formula & symmetry & system & functional & remark & theoretical band gap [eV] & experiment \\
\hline
α-GeTe & R3m & +0.5% biaxial strain in the (0001) plane & PBEsol & - & 0.44 & unstrained GeTe (R3m): optical gap = 0.5 eV \\
ZrSeTe & C2/m & -0.8% [100] uniaxial strain & r²SCAN+rVV10 & - & 0.00 & - \\
AlV$_{6}$Ge & Pm$\bar{3}$ & - & LDA & - & 0.00 & - \\
SiBr$_{4}$ & I$\bar{4}$2m & - & M06-SX & - & 5.82 & - \\
Mo$_{2}$WTaSi$_{8}$ & Pmmm & - & HSEsol & - & 0.00 & - \\
GdInAl3 & I4mm & - & HSE06 & not the ground state & 0.00 & - \\
NiLaO$_{4}$ & P$\bar{1}$ & - & HSE06 & doubtful & 2.20 & - \\
w-BN & P6$_{3}$mc & - & optPBE-vdW & - & 5.43 & BN (hexagonal, P63/mmc): band gap = 5.9 eV \\
AuNiPt$_{8}$ & P4/m & - & SCAN & - & 0.00 & - \\
Sc$_{3}$Se$_{2}$S$_{2}$ & C2/m & biaxial ε$_{∥}$ = +2%, (001) plane & r²SCAN+SOC & - & 0.00 & - \\
ordered Cd$_{0.5}$Zn$_{0.5}$Se$_{0.5}$Te$_{0.5}$ & R3m & biaxial ε$_{∥}$ = +0.8%, (10$\bar{1}$0) plane & PBEsol+D3 & - & 0.50 & - \\
LaTaO4 & Cmc21 & - & r²SCAN+D3(BJ)-ATM & - & 3.88 & - \\
ClFrI₂K₂ & No. 8 & - & HSE06 & - & 4.57 & - \\
C$_{6}$N$_{6}$O$_{3}$ & P6$_{3}$/m & pressure: 1 GPa & rVV10 & - & 1.97 & - \\
Pb$_{2}$CdS$_{3}$ & Immm & under biaxial strain of +1.6% in the (001) plane, other dimensions fixed & HSE06 & - & 1.21 & - \\
Cu3In & Pm-3m & on the lattice of Cu3Al & HSE06 & - & 0.00 & - \\
AlLi$_{3}$Ba$_{2}$ & Cm & - & r²SCAN & - & 0.00 & - \\
GeTeSe & P3m1 & - & r²SCAN & - & 0.00 & - \\
GaLiS$_{2}$ & I$\bar{4}$2d & fixed LiInS$_{2}$ cell & GW (G0W0@r²SCAN) & - & 4.24 & unstrained GaLiS2 (Pna21): band gap = 3.93 eV (300 K, optical absorption) \\
Bi$_{2}$STeBr$_{2}$ & P3m1 & - & DD-RSH-CAM & - & 1.76 & - \\
Ga$_{2}$MgSiN$_{4}$ & I$\bar{4}$2m & pressure: 6 GPa & HSE06 & - & 4.44 & - \\
CaAuGaAl2 & I4mm & - & WC & - & 0.00 & - \\
BaSrGe & F-43m & - & vdW-DF2 & doubtful: the gap is so narrow that the bands may be crossed or inverted & 0.02 & - \\
ordered In$_{0.5}$Ga$_{0.5}$Se$_{0.75}$Te$_{0.25}$ & Cm & - & HSE06+D3(BJ) & - & 1.17 & - \\